gamma-Si<sub>3</sub>N<sub>4</sub> by PBE+D4 (remark: doubtful: it includes the strain energy of another functional's geometry) → E<sub>f</sub> -1.2 eV per atom; vs measured: formation enthalpy -776 kJ/mol (powder, oxide melt drop solution calorimetry)
La3Pt3Sb4 [I-43d] by PET-MAD-S 1.6 (machine-learned potential) (remark: without LO-TO splitting) → top zone-centre optical mode 146 1/cm
Ge3Si3C2 [P3m1] by DFT-LDA → E<sub>f</sub> 0.5 eV per atom
orthorhombic TiSi [Cmmm], +1.5% equibiaxial strain in (001) by r2SCAN meta-GGA (remark: without LO-TO splitting) → top zone-centre optical mode 363 1/cm
hexagonal La<sub>5</sub>Sb<sub>3</sub> [P6<sub>3</sub>/mcm] by r2SCAN meta-GGA → N(E) within ~0.4 eV of E<sub>F</sub> 0.946 states/eV per atom
ZrTi2PdSi4 [Pm] by DFT (PBEsol) → volume per atom 15 Å^3/atom
trigonal ordered Ga<sub>0.5</sub>Al<sub>0.5</sub>P [P3m1], +1.5% uniaxial strain parallel to [11-20] by MS2 → electron effective mass 0.39 m₀
orthorhombic TaNbAsP [Imm2], under biaxial strain of +1.5% in the (001) plane, other dimensions fixed by vdW-DF (remark: doubtful: the average over energy may be far from the value at the Fermi level itself, and can even change the other way) → N(E) within ~0.2 eV of E<sub>F</sub> 0.176 states/eV per atom